Compound; Symmetry; Case; Method; Remark; Result; experiment
Al2GeSe; I-42d; -2.4% biaxial strain in the (001) plane; optB88-vdW; -; "hole effective mass (harmonic mean over directions) 0.478 m_e; strain energy 7.898 meV/atom; mean biaxial stress (tension positive) -2.187 GPa"; -
Sn3S; Pmm2; +1% biaxial strain in the (001) plane; r2SCAN; -; "lattice parameter a 4.282 angstrom; b 5.923 angstrom; c lattice constant 4.325 angstrom; density 5.877 g/cm^3; average nearest-neighbor distance 2.820 angstrom; minimum first-shell coordination distance d_min of Sn 2.667 angstrom"; -
cubic antiperovskite Sr3SiO; Pm-3m; -; SCAN; -; cell volume per atom 25 A^3/atom; Sr3SiO (Pnma): volume = 25.54 Å³/atom (diffraction)
Sc3Cu4; I4/mmm, no. 139; -0.8% biaxial strain in the (001) plane; PBEsol; -; magnetic moment per atom 0.1 μ_B/atom; -
MnFe2Ni; P4/mmm, no. 123; -0.8% biaxial strain in the (001) plane; PBEsol; doubtful; "lattice parameter a 2.423 angstrom; c lattice constant 7.091 angstrom; density 8.989 g/cm^3; average nearest-neighbor distance 2.423 angstrom; minimum first-shell coordination distance d_min of Fe 2.423 angstrom; longest Fe bond length in the first coordination shell 2.482 angstrom"; -
USAs; P4/nmm; -; PBEsol; -; cell volume per atom 19 A^3/atom; volume = 20.18 Å³/atom (diffraction)
Li3TaO4; I-43m, no. 217; -; PBEsol; -; "ν_H 0.239; longitudinal acoustic velocity (polycrystalline average) 5.624 km s⁻¹; polycrystalline shear wave velocity 3.292 km s⁻¹; Debye temperature from elastic constants 517.9 K"; -
MoSTe; P3m1, no. 156; on the lattice of TiSTe; HSE06; -; computed electronic band gap 0.0 eV; -